At the r²SCAN level, BaIn2P4O14 [C2/c, no. 15] shows an atomic volume of 13.4 Å3/atom.
According to r2SCAN+U+rVV10, In4Ti3Br12 [Cm] has an atomic volume of 30.7 Å3/atom.
At the r²SCAN level, AlAgS2 [Pna21, no. 33] shows an atomic volume of 21.3 Å3/atom. Experimentally, AlAgS2 (P3m1) has a volume of 18.14 Å³/atom (diffraction).
According to r²SCAN, PbInRh3S2 [R-3m, no. 166] has an atomic volume of 18.4 Å3/atom.
At the r²SCAN level, OsSr3O6 [P-1, no. 2] shows an atomic volume of 14.7 Å3/atom.
According to r2SCAN+U, TiNiLa2O6 [P21/c, no. 14] has an atomic volume of 12.2 Å3/atom.
At the r2SCAN+rVV10 level, Pb6S5 [C2/m] shows an atomic volume of 27.2 Å3/atom.
According to r²SCAN, OsTb3O7 [Cmcm, no. 63] has an atomic volume of 12.9 Å3/atom.
At the r2SCAN+rVV10 level, Ag2S [P21212, no. 18] shows an atomic volume of 20.1 Å3/atom. Measurements on Ag2S (P21/c) find a volume of 17.97 Å³/atom (diffraction).
According to r2SCAN+rVV10, beta-ZrNBr has an atomic volume of 18.7 Å3/atom. In the lab, ZrNBr (Pmmn) shows a volume of 21.37 Å³/atom (diffraction).
At the r2SCAN+U level, V4O7F5 [P1, no. 1] shows an atomic volume of 12.4 Å3/atom.
At the r²SCAN level, β-LaB5O9 shows an atomic volume of 9.9 Å3/atom. Measurements on it find a volume of 9.90 Å³/atom (diffraction).
At the r²SCAN level, cubic Mg3B7O13Br boracite shows an atomic volume of 9.2 Å3/atom.
According to r²SCAN, L10 NiPt [P4/mmm] has an atomic volume of 13.1 Å3/atom.
According to r²SCAN, CoMoP [Pnma, no. 62] has an atomic volume of 11.9 Å3/atom.
At the r²SCAN level, Sc8InS4 [I4/m] shows an atomic volume of 20.7 Å3/atom.
According to r²SCAN, Cu2O3 [Fdd2] has an atomic volume of 9.8 Å3/atom.
According to r2SCAN+U, MgV3O8 [C2/c] has an atomic volume of 12.4 Å3/atom.
At the r²SCAN level, BiLiF6 [R-3, no. 148] shows an atomic volume of 13.2 Å3/atom. Experiment gives BiLiF6 (R-3) a volume of 13.55 Å³/atom (diffraction).
At the r²SCAN level, Fe2Sr3O7 [I4/mmm, no. 139] shows an atomic volume of 12.3 Å3/atom. Experiment gives Fe2Sr3O7 (P4/mmm) a volume of 12.60 Å³/atom (diffraction).
At the r2SCAN+rVV10 level, PbKPS4 [Pnma, no. 62] shows an atomic volume of 25.5 Å3/atom. In experiments on it, the volume is 26.24 Å³/atom (diffraction).
According to r²SCAN, RuCa3LiO6 [R-3c, no. 167] has an atomic volume of 11.9 Å3/atom.
According to r²SCAN, Ag6PtF12 [R-3] has an atomic volume of 14.9 Å3/atom.
At the r2SCAN+U level, Al2MoF9 [P-3m1] shows an atomic volume of 13.4 Å3/atom.